| formula | space group | theory | remark | result | measured |
|---|---|---|---|---|---|
| rock-salt CaTe | Fm-3m | MS2 | - | a 6.378 Å | a = 6.358 Å (cubic) |
| caesium tetrachlorocuprate | Pnma, orthorhombic | vdW-DF-cx | - | V/N 31.9 Å³/atom | volume 32.86 Å³/atom (diffraction) |
| rock-salt hafnium(IV) carbide | - | LDA | - | compression modulus 262 GPa | bulk modulus 241 GPa (298 K) |
| β-gallium sesquiselenide | Cc, monoclinic | PBE+D3 | - | calculated electronic band gap 1.10 eV | band gap 1.98 eV (β, 300 K, indirect, optical absorption) |
| Pb4V2O4(Se2O5)(SeO3)4 | Fdd2 | HSE06 | - | V/N 16.1 Å³/atom | volume 15.07 Å³/atom (296 K, diffraction) |
| disodium hexatitanate | C2/m, monoclinic | r2SCAN0 | - | a 15.028 Å; lattice parameter b 3.705 Å; cell length c 9.132 Å; unit cell parameter beta 98.95 ° | - |
| NaSb | P2_1/c, monoclinic | MS2 | - | a 6.779 Å; lattice parameter b 6.300 Å; cell length c 12.459 Å; unit cell parameter beta 117.99 ° | a = 6.8, b = 6.34, c = 12.48 Å (experimental cell quoted from Crystal Structures 1, on the paper's own axes) |
| heazlewoodite (trinickel disulphide) | - | r2SCANh | - | spin moment at the Ni site 0.00 μ_B | - |
| dwornikite (NiSO4·H2O) | - | HSE06+D3, Reuss's bound, as under hydrostatic pressure | D3 may have made this false; near a switch in D3 | compression modulus 65 GPa | bulk modulus 63.4 GPa (single crystal, single-crystal XRD in a diamond-anvil cell to 2.3 GPa) |
| Os2CsO6 | Fd-3m, cubic | PBE+D3 | - | longitudinal wave velocity v_l 5.76 km s⁻¹; v_T 3.36 km s⁻¹; T_Debye 452 K | Debye temperature 232 K (β-pyrochlore) |
| RbSb | P2_12_12_1, orthorhombic | vdW-DF-cx | - | heat of formation -0.45 eV atom⁻¹ | formation enthalpy -100 kJ/mol (298.15 K, National Bureau of Standards selected value) |
| perite BiPbO2Cl | - | PBE | - | V/N 20.6 Å³/atom | volume 19.49 Å³/atom (diffraction) |